crystal; space group; system; experimental value; theory; result
ordered ZnS0.5Se0.5; #115; -; -; CHGNet 0.3.0 (machine-learned potential); volume per atom 21.8 Å³/atom
Ti3C2Cr; #194; -; -; PBEsol; calculated energy gap 0.00 eV
SiC; Cm; -; -; SCAN; density of states within about 0.2 eV of the Fermi energy 0.148 states/eV per atom
orthorhombic dicobalt phosphide; -; -; formation enthalpy -45 kcal/mol, or -0.65 eV/atom (298 K); PBEsol; E_f -0.63 eV/atom
V4Hf2C5; #166; -; -; PET-OMat-S (machine-learned potential); single-crystal elastic constant C44 121.6 GPa
Ba2ZrTiO6; #123; -0.5% biaxial strain in the (110) plane; -; PBE; "strain energy Es 0.820 meV per atom; mean in-plane stress σ∥ (positive = tensile) -1.635 GPa"
ordered Sc0.5Al0.5N; #164; +5.4% shear strain between [1-100] and [0001]; -; revTPSS; calculated Eg^dir 1.256 eV
In2GaAlS6; #8; -; -; PBEsol; effective mass of electrons 0.17 m_0
ordered Hf0.8Zr0.2C; #166; -0.75% biaxial strain in the (0001) plane; -; PBEsol; "unit-cell parameter a 3.241 Å; lattice parameter c 40.17 Å; crystallographic density Dx 11.79 g/cm3; mean NN distance 2.298 Å; minimum first-shell distance around Hf 2.294 Å; distance from hafnium to the furthest atom in its first coordination sphere 2.298 Å"
Sr2ZrTiO6; #87; -; -; r2SCAN; E_f -3.52 eV/atom
anti-Ruddlesden-Popper Ca4Sb2O; -; -; -; SevenNet-l3i5 (machine-learned potential); E_f -1.63 eV/atom
InTe (indium monotelluride); #140; +3% biaxial strain in the (001) plane; unstrained InTe (Fm-3m): volume 29.22 Å³/atom (diffraction); PBE; volume per atom 35.2 Å³/atom
Ga5AlP4As2; #156; +1.6% uniaxial strain along [11-20], other dimensions held; -; PBE; "mh* (harmonic average over directions) 0.160 m_0; strain energy Es 2.088 meV per atom; σ_uniaxial (tensile > 0) 1.970 GPa"
Y6InGaN8; C2/m; +0.8% uniaxial strain along [010]; -; LDA; volume per atom 13.2 Å³/atom
Na2Li2SSe; R3m; -; -; SevenNet-0 (machine-learned potential); E_f -1.12 eV/atom
ReSeTe; -; sheet; -; r2SCAN; density of states within about 0.2 eV of the Fermi energy 0.738 states/eV per atom